orthorhombic CrCTe in No. 31 ((010) plane strained biaxially by -2%) was studied in LDA, where its DOS near EF (about ±0.2 eV) equals 0.410 states/eV per atom, its spin polarization around the Fermi energy equals 56.61 % and its largest on-site spin moment equals 2.537 μB.
CoNi2Si6 in Immm (+2.25% biaxial strain in the (001) plane, other dimensions held) was studied in PBEsol, where its DOS near EF (about ±0.2 eV) equals 0.173 states/eV per atom, its strain energy per atom equals 15.36 meV per atom and its average in-plane normal stress (+ tensile, − compressive) equals 8.073 GPa.
Within PBE, T′-phase neodymium cuprate is found to have a DOS near EF (about ±0.2 eV) of 1.427 states/eV per atom, a spin polarization around the Fermi energy of 94.28 % and a largest on-site spin moment of 2.787 μB. Measurements on it find an ordered moment of 1.3 μB (for Nd, roughly, at 0.4 K, by neutron scattering, on a single crystal).
Pt2Al3 in P-3m1 was studied in r2SCAN, where its DOS near EF (about ±0.2 eV) equals 0.164 states/eV per atom and its melting temperature Tm equals 1820 K. When Pt2Al3 (P-3m1) is measured, the melting point is 1800 K (thermal analysis).